First-principles data

1. AuNi4Tm (space group No. 216), Cd-on-Au substitution, site fraction 1/4: GGA-PBEsol (remark: doubtful: the cells may be in different spin or electronic states, so their differences needn't come from the stated change) energy of substitution -0.15 eV
2. delafossite AlAgO2 (space group No. 166): HISS computed band-gap energy 3.58 eV; vs expt.: band gap 3.2 eV (3-layer polytype, powder, diffuse reflectance)
3. Ga2Al5BAs8 (space group Fmm2), neutral As vacancy (site 2 of 4), 32-atom cell, from the pure elements: GGA-PBEsol defect formation energy 3.78 eV
4. InGa2P3 (space group C2/m), (100) surface, 17.9 Å film: MS-B86bl electron affinity χ 3.86 eV
5. Fe4VSc (space group No. 216), neutral Fe vacancy, calculated in a cell of 24 atoms: GGA-PBEsol (remark: doubtful) average DOS within approximately ±0.4 eV of the Fermi level 1.115 states/eV per atom, spin polarisation of the electronic states near the Fermi level -11.74 %, total spin magnetic moment of the cell 15.44 μ_B, highest spin moment of any atom 1.689 μ_B
6. TaHfMo2C2N2 (space group No. 12): HSE06 (remark: doubtful: it includes the strain energy of another functional's geometry) formation enthalpy -0.56 eV atom⁻¹
7. AlScYMg (space group No. 216): GGA-PBEsol volume per atom 22.2 A^3/atom
8. MgSb2F8 (space group No. 12): r2SCAN+D3(BJ) formation enthalpy -2.84 eV atom⁻¹
9. Ba2CdSb2 (space group Cmc21), (100) surface, 9.7 Å film: GGA-PBEsol electron affinity χ 2.94 eV
10. NbCoNiAl (space group F-43m), (110) surface, 4.2 Å film: r²SCAN mean nearest-neighbor separation 2.424 Å, geometric slab thickness excluding atomic radii 2.102 Å, smallest interatomic separation 2.416 Å
11. AuPdSb2(10-10) surface (space group No. 164), 3.7 Å thick: HSE06 average DOS within approximately ±0.2 eV of the Fermi level 0.173 states/eV per atom
12. Sr2Au3Ga6 (space group P-62m): HSE06 (remark: doubtful: it includes the strain energy of another functional's geometry) formation enthalpy -0.51 eV atom⁻¹
13. GaNi5Ir2 (space group No. 69): vdW-DF2 average DOS within approximately ±0.2 eV of the Fermi level 1.330 states/eV per atom
14. MnGeSe4 (space group No. 10), free-standing 2D crystal, 1L: PBEsol+DMFT computed band-gap energy 0.00 eV
15. RuBa2H6 (space group No. 225), neutral Ru vacancy, calculated in a cell of 36 atoms: r²SCAN mean outward NN displacement Δr around the defect 0.434 Å, largest atomic shift in the host crystal 0.434 Å
16. beta-MoB(100) surface, 7.8 Å thick: AM05 vacuum work function 4.06 eV
17. Ga3In4Sb7 (space group No. 146), neutral Ga vacancy, 28 atoms per supercell, pure elements as reference: LDA (remark: doubtful: it includes the strain energy of another functional's geometry) defect formation energy 2.50 eV
18. Nb3Si2 (space group No. 127): r²SCAN volume per atom 15.9 A^3/atom
19. perovskite YTiO3 (space group Pnma), Sc substituting for Y, 1 in 8: LDA+U total spin magnetic moment of the cell 8 μ_B, highest spin moment of any atom 0.860 μ_B
20. Cu3PS4 (space group No. 215): AM05 average DOS within approximately ±0.4 eV of the Fermi level 0.182 states/eV per atom
21. SnPb6Se4Te3 (space group No. 8), neutral Se-on-Pb antisite defect (site 4 of 6), 42 atoms per supercell, pure elements as reference: HSE06 (remark: doubtful: it includes the strain energy of another functional's geometry) defect formation energy 2.46 eV
22. bcc Ta(311) surface, 3.5 Å thick: HSE06 (remark: doubtful: it includes the strain energy of another functional's geometry) surface formation energy 2.88 J m⁻²; vs expt.: Ta (bcc, Im-3m): mean surface energy 2.8 J/m²
23. CrSr2BaF8 (space group No. 2): PBEsol+U highest spin moment of any atom 3.812 μ_B
24. Zn7Pd2Zr3 (space group No. 12), neutral Zr vacancy (20-fold site), 36 atoms per supercell, pure elements as reference: PET-OMat-S (machine-learned potential) defect formation energy 3.24 eV